Simulation summary

At the DFT (r2SCAN) level, teepleite (Na₂H₄BO₄Cl) shows a calculated widest gap near the Fermi level of 5.526 eV and a calculated gap between filled and empty levels of 5.526 eV.

According to DD-r2SCANH, B-V₂O₅ has a calculated widest gap near the Fermi level of 2.587 eV and a calculated gap between filled and empty levels of 2.587 eV. Experimentally, V2O5 (Pmmn) has a band gap of 2.23 eV.

According to r2SCAN0, Sn substituting for Ge in GeSi7 [Pmn21] (1 in 4) has a calculated widest gap near the Fermi level of 1.712 eV and a calculated gap between filled and empty levels of 1.712 eV.

At the PBEsol+D3(BJ) level, a magnesium atom occupying a lithium lattice site (MgLi) (4-fold site) in ordered K₀.₄Li₀.₆I [C2/m, #12] (1/9 substitution) shows a calculated widest gap near the Fermi level of 2.823 eV and a calculated gap between filled and empty levels of 0.407 eV.

According to HSE06+D3(BJ), TiPtS3Se [P3m1] has a calculated widest gap near the Fermi level of 0.234 eV and a calculated gap between filled and empty levels of 0.234 eV.

At the HISS level, a neutral S vacancy (site 4 of 4) in a sheet of Hf3PtS8 (36-atom cell) shows a calculated widest gap near the Fermi level of 2.373 eV and a calculated gap between filled and empty levels of 2.373 eV.

According to hybrid DFT (HSE06), Ga substituting for Cd (site 4 of 4) in Cd4ZnS5 [Cm] (1 in 12) has a calculated widest gap near the Fermi level of 1.849 eV and a calculated gap between filled and empty levels of 0.000 eV.

At the HSE06+D3(BJ) level, an aluminum atom occupying a tin lattice site (AlSn) (site 1 of 3) in ZrSn₃S₈ [P3m1, #156] (1/9 substitution) shows a calculated widest gap near the Fermi level of 1.330 eV and a calculated gap between filled and empty levels of 0.000 eV.

At the hybrid DFT (HSE06) level, a lutetium atom occupying a tin lattice site (LuSn) in rutile SnO₂ [P4₂/mnm, #136] (1/8 substitution) (remark: doubtful: the moment doesn't fit the electron count, so bands are partly filled on this k-mesh) shows a calculated widest gap near the Fermi level of 2.587 eV, a calculated gap between filled and empty levels of 0.000 eV, a net spin moment of the cell of 0.750 μB and a largest spin moment on one atom of 0.200 μB. In the lab, undoped SnO2 (P42/mnm) shows a band gap of 3.6 eV (bulk).

At the DD-RSH-CAM level, a neutral molybdenum vacancy (VMo) in CaMoO₄ [I4₁/amd, #141] (48 atoms per supercell) shows a calculated widest gap near the Fermi level of 3.468 eV, a calculated gap between filled and empty levels of 3.468 eV, a net spin moment of the cell of 6 μB and a largest spin moment on one atom of 1.507 μB. Measurements on undoped CaMoO4 (I41/a) find a band gap of 4.76 eV (single crystal, optical absorption edge).

At the DFT (r2SCAN) level, a bismuth atom occupying a germanium lattice site (BiGe) in chalcopyrite CdGeP₂ [I4̄2d, #122] (1/10 substitution) shows a calculated widest gap near the Fermi level of 0.428 eV and a calculated gap between filled and empty levels of 0.218 eV. As measured, undoped CdGeP2 (chalcopyrite, I-42d) has a band gap of 1.8 eV (298 K).

According to hybrid DFT (HSE06), α-CdP₂ has a calculated widest gap near the Fermi level of 2.127 eV and a calculated gap between filled and empty levels of 2.127 eV. Measurements on CdP2 (P43212) find a band gap of 2.02 eV (single crystal, 293 K).

At the B3LYP level, a zirconium atom occupying a gallium lattice site (ZrGa) (site 1 of 3) in Ga₇Te₁₀ [R32, #155] (1/14 substitution) (remark: doubtful) shows a calculated widest gap near the Fermi level of 1.236 eV and a calculated gap between filled and empty levels of 1.236 eV.

According to HSE06+D3(BJ), a neutral gallium vacancy (VGa) (site 2 of 3) in ordered In₀.₆₂₅Ga₀.₃₇₅Se₀.₅S₀.₅ [P3m1, #156] (48 atoms per supercell) has a calculated widest gap near the Fermi level of 0.248 eV, a calculated gap between filled and empty levels of 0.000 eV, a net spin moment of the cell of 1 μB and a largest spin moment on one atom of 0.108 μB.

According to hybrid DFT (HSE06), a sheet of ReSeTe has a calculated widest gap near the Fermi level of 1.707 eV and a calculated gap between filled and empty levels of 1.707 eV.

At the hybrid DFT (HSE06) level, a neutral lanthanum vacancy (VLa) in LiLa₂CuO₂S₂ [P4̄m2, #115] (32 atoms per supercell) shows a calculated widest gap near the Fermi level of 2.887 eV, a calculated gap between filled and empty levels of 0.000 eV, a net spin moment of the cell of 3 μB and a largest spin moment on one atom of 0.271 μB.